Calculated properties

With GFN1-xTB (tight binding), we obtain for ordered In₀.₅Ga₀.₃₇₅Al₀.₁₂₅N (Pm) (remark: without LO-TO splitting) an ω_max(Γ) of 510 cm^-1.
Calculations on wurtzite aluminum arsenide (constrained to the GaAs lattice) with DFT (r2SCAN) (remark: without LO-TO splitting) yield an ω_max(Γ) of 370 cm^-1. As measured, unstrained AlAs (zinc blende, F-43m) has a highest zone-centre phonon of 363 cm⁻¹ (Raman).
With DFT (PBE), we obtain for ordered Cd₀.₅Zn₀.₅S (Pmc2₁) (remark: without LO-TO splitting) an ω_max(Γ) of 307 cm^-1.
With MACE-MPA-0 (machine-learned potential), we obtain for gallium gadolinium oxide (Ga₃GdO₆) (Cm) (remark: without LO-TO splitting) an ω_max(Γ) of 678 cm^-1.
Calculations on hexagonal cadmium sulfide (+1.5% biaxial strain in (0001), no Poisson relaxation) with DFT (PBE) (remark: without LO-TO splitting) yield an ω_max(Γ) of 270 cm^-1. When CdS (F-43m) is measured, the highest zone-centre phonon is 246 cm⁻¹ (film, 4.1 nm, 100 K, in situ resonant Raman).
With MACE-MPA-0 (machine-learned potential), we obtain for Fe6ZnSn (P2/m) (remark: without LO-TO splitting) an ω_max(Γ) of 266 cm^-1.
Calculations on Co3Ni2Si10 (C2/m) with PET-OMat-S (machine-learned potential) (remark: without LO-TO splitting) yield an ω_max(Γ) of 388 cm^-1.
Calculations on intermetallic PtCu (P4/mmm) (pressurized to 12 GPa) with DFT (PBEsol) (remark: without LO-TO splitting) yield an ω_max(Γ) of 268 cm^-1.
Calculations on tetragonal lanthanum oxychloride (P4/nmm) with DFT (PBE) (remark: without LO-TO splitting) yield an ω_max(Γ) of 448 cm^-1.
Calculations on ordered Ga₀.₈Al₀.₂P₀.₂As₀.₈ (Cm) with PET-OMat-S+D3(BJ) (machine-learned potential) (remark: without LO-TO splitting) yield an ω_max(Γ) of 369 cm^-1.
With GFN1-xTB (tight binding), we obtain for aluminum gallium arsenide (Al₃Ga₄As₇) (R3m) (remark: without LO-TO splitting) an ω_max(Γ) of 349 cm^-1.
Calculations on copper gallium oxide (CuGaO₂) (P3m1) with SevenNet-0 (machine-learned potential) (remark: without LO-TO splitting) yield an ω_max(Γ) of 563 cm^-1. Measurements on CuGaO2 (rhombohedral delafossite, R-3m) find a highest zone-centre phonon of 729 cm⁻¹ (Raman spectroscopy).